Simulation summary

YCo2Ge2 (No. 139) was studied in DFT (PBEsol), where its density of states within about 0.2 eV of the Fermi level equals 0.650 states/eV per atom, its Drude plasma energy (mean over directions) equals 3.828 eV, its Drude plasma energy (in the basal plane) equals 3.201 eV, its Drude plasma energy (along c) equals 4.845 eV, its resistivity times mean free path, ρλ (mean over directions) equals 14.10 10⁻¹⁶ Ω m² and its resistivity times mean free path, ρλ (in the basal plane) equals 17.34 10⁻¹⁶ Ω m².

Y2LuAlO (P4/mmm) (at 10 GPa) was studied in vdW-DF2, where its density of states within about 0.2 eV of the Fermi level equals 0.572 states/eV per atom.

Heusler FeCo2Ga (under uniaxial strain of -1.5% in the [111] direction) was studied in SCAN+rVV10, where its density of states within about 0.2 eV of the Fermi level equals 0.304 states/eV per atom, its mean Fermi velocity equals 5.810 10⁵ m/s, its spin polarisation near the Fermi level equals 27.03 %, its largest spin moment on one atom equals 2.870 μB, its energy relative to the unstrained cell equals 3.210 meV/atom and its uniaxial stress, positive in tension equals -6.157 GPa.

Within HSE06 hybrid DFT, Mg2Y2ZnAu3 (I4mm) is found to have a density of states within about 0.2 eV of the Fermi level of 0.391 states/eV per atom, a shear modulus (Hill average) of 35.83 GPa, a Young's modulus (Hill average) of 92.21 GPa, an elastic constant C11 of 126.3 GPa, an elastic constant C12 of 25.54 GPa and an elastic constant C13 of 58.08 GPa.

Within DFT-LDA, Fe5SiAs (No. 123) is found to have a density of states within about 0.2 eV of the Fermi level of 1.402 states/eV per atom, a spin polarisation near the Fermi level of -43.32 % and a largest spin moment on one atom of 2.160 μB.

1T-TiSe2 (under uniaxial strain of +2.4% in the [1-100] direction) was studied in DFT-LDA, where its density of states within about 0.2 eV of the Fermi level equals 0.344 states/eV per atom, its mean Fermi velocity equals 4.174 10⁵ m/s, its energy relative to the unstrained cell equals 3.617 meV/atom and its uniaxial stress, positive in tension equals 2.598 GPa.

VCrB2 (No. 38) (external pressure of 5 GPa) was studied in r²SCAN+rVV10, where its density of states within about 0.2 eV of the Fermi level equals 0.507 states/eV per atom and its mean Fermi velocity equals 3.751 10⁵ m/s.

NbRh (P2/m) was studied in r²SCAN+D3(BJ), where its density of states within about 0.2 eV of the Fermi level equals 0.946 states/eV per atom.

Zr3MoSi2 (No. 42) was studied in r²SCAN+SOC, where its density of states within about 0.2 eV of the Fermi level equals 0.601 states/eV per atom.

RuPtP (F-43m) was studied in DFT (PBEsol), where its density of states within about 0.2 eV of the Fermi level equals 0.336 states/eV per atom, its mean Fermi velocity equals 8.611 10⁵ m/s, its shear modulus (Hill average) equals 98.42 GPa, its Young's modulus (Hill average) equals 262.6 GPa, its elastic constant C11 equals 533.6 GPa and its elastic constant C12 equals 128.9 GPa.

Within DFT (PBEsol), Ti3Pt2Si (No. 123) (lattice parameters set to Ti3Pt2Ga values) is found to have a density of states within about 0.2 eV of the Fermi level of 0.911 states/eV per atom.

NbTe (P-6m2) was studied in HSE06 hybrid DFT, where its density of states within about 0.2 eV of the Fermi level equals 0.540 states/eV per atom and its mean Fermi velocity equals 5.441 10⁵ m/s.

Within rev-vdW-DF2, BaPdAlSi2 (No. 107) is found to have a density of states within about 0.2 eV of the Fermi level of 0.335 states/eV per atom.

ZnHfBi (No. 129) was studied in DFT (PBEsol), where its density of states within about 0.2 eV of the Fermi level equals 0.439 states/eV per atom, its shear modulus (Hill average) equals 38.64 GPa, its Young's modulus (Hill average) equals 99.38 GPa, its elastic constant C11 equals 111.3 GPa, its elastic constant C12 equals 57.88 GPa and its elastic constant C13 equals 56.04 GPa.

BaLaZn2Si2 (No. 164) (-1% (0001) biaxial strain) was studied in MS1, where its density of states within about 0.2 eV of the Fermi level equals 0.518 states/eV per atom.

Within vdW-DF3-opt2, MgCdPd3Si (No. 160) (ε = +1.6% along [1-100], all other strain components zero) is found to have a density of states within about 0.2 eV of the Fermi level of 0.226 states/eV per atom, an energy relative to the unstrained cell of 2.279 meV/atom and a uniaxial stress, positive in tension of 3.044 GPa.

Within rev-vdW-DF2, Ta4GeC2P (No. 187) is found to have a density of states within about 0.2 eV of the Fermi level of 0.278 states/eV per atom.

NaLi2YSb2 (No. 164) was studied in vdW-DF-C09, where its density of states within about 0.2 eV of the Fermi level equals 0.076 states/eV per atom.

RbTaF3 (No. 221) (-0.75% (001) biaxial strain) was studied in r2SCAN meta-GGA, where its density of states within about 0.2 eV of the Fermi level equals 1.101 states/eV per atom, its energy relative to the unstrained cell equals 0.471 meV/atom and its mean in-plane stress, positive in tension equals -0.878 GPa.

AlB2-type TaB2 (P6/mmm) (-1% uniaxial strain along [11-20]) was studied in DFT (PBEsol), where its density of states within about 0.2 eV of the Fermi level equals 0.337 states/eV per atom, its mean Fermi velocity equals 8.834 10⁵ m/s, its energy relative to the unstrained cell equals 1.517 meV/atom and its uniaxial stress, positive in tension equals -5.561 GPa.

VW (No. 65) was studied in SCAN, where its density of states within about 0.2 eV of the Fermi level equals 0.887 states/eV per atom and its mean Fermi velocity equals 5.133 10⁵ m/s.

Within r2SCAN meta-GGA, Au4Co3 (No. 139) (remark: doubtful: it relaxed to a cell whose proportions differ from the given one's by over 8%) is found to have a density of states within about 0.2 eV of the Fermi level of 0.457 states/eV per atom, a spin polarisation near the Fermi level of -39.40 % and a largest spin moment on one atom of 2.148 μB.

La3Sb2S (No. 164) was studied in HSE06 hybrid DFT, where its density of states within about 0.2 eV of the Fermi level equals 0.307 states/eV per atom.

SrInN (No. 129) was studied in TM, where its density of states within about 0.2 eV of the Fermi level equals 0.176 states/eV per atom.

MoPd3 (I4/mmm) was studied in PBEsol+SOC, where its density of states within about 0.2 eV of the Fermi level equals 0.761 states/eV per atom.

Sr2Pd2Ag (No. 71) (under +0.75% shear between [010] and [100]) was studied in HSE03, where its density of states within about 0.2 eV of the Fermi level equals 0.286 states/eV per atom, its energy relative to the unstrained cell equals 0.144 meV/atom and its shear stress equals 0.247 GPa.

MgZr2Au (No. 99) (lattice parameters set to MgZr2Rh values) was studied in MS-B86bl, where its density of states within about 0.2 eV of the Fermi level equals 0.497 states/eV per atom and its mean Fermi velocity equals 4.156 10⁵ m/s.

TaWS3Te (P3m1) was studied in GW (G0W0 from PBE), where its density of states within about 0.2 eV of the Fermi level equals 0.393 states/eV per atom.

Ru4NiPdAl4 (No. 38) (under uniaxial strain of -0.5% in the [001] direction) was studied in DFT (PBEsol), where its density of states within about 0.2 eV of the Fermi level equals 1.088 states/eV per atom, its energy relative to the unstrained cell equals 0.113 meV/atom and its uniaxial stress, positive in tension equals -0.646 GPa.

Within r2SCAN meta-GGA, CuNiIn3 (No. 156) is found to have a density of states within about 0.2 eV of the Fermi level of 0.201 states/eV per atom, a Drude plasma energy (mean over directions) of 5.688 eV, a Drude plasma energy (in the basal plane) of 6.061 eV, a Drude plasma energy (along c) of 4.858 eV, a resistivity times mean free path, ρλ (mean over directions) of 16.03 10⁻¹⁶ Ω m² and a resistivity times mean free path, ρλ (in the basal plane) of 14.40 10⁻¹⁶ Ω m².

Within DFT (PBEsol), CeScSi (No. 139) (-3% (001) biaxial strain) is found to have a density of states within about 0.2 eV of the Fermi level of 2.889 states/eV per atom, a spin polarisation near the Fermi level of 43.54 %, a largest spin moment on one atom of 0.573 μB, an energy relative to the unstrained cell of 15.63 meV/atom and a mean in-plane stress, positive in tension of -3.974 GPa. In the lab, unstrained CeScSi (P-1) shows an ordered moment of 1.51 μB (for Ce, 1.5 K, neutron powder diffraction).

PtAl7 (No. 225) was studied in r2SCAN meta-GGA (remark: doubtful), where its density of states within about 0.2 eV of the Fermi level equals 0.409 states/eV per atom.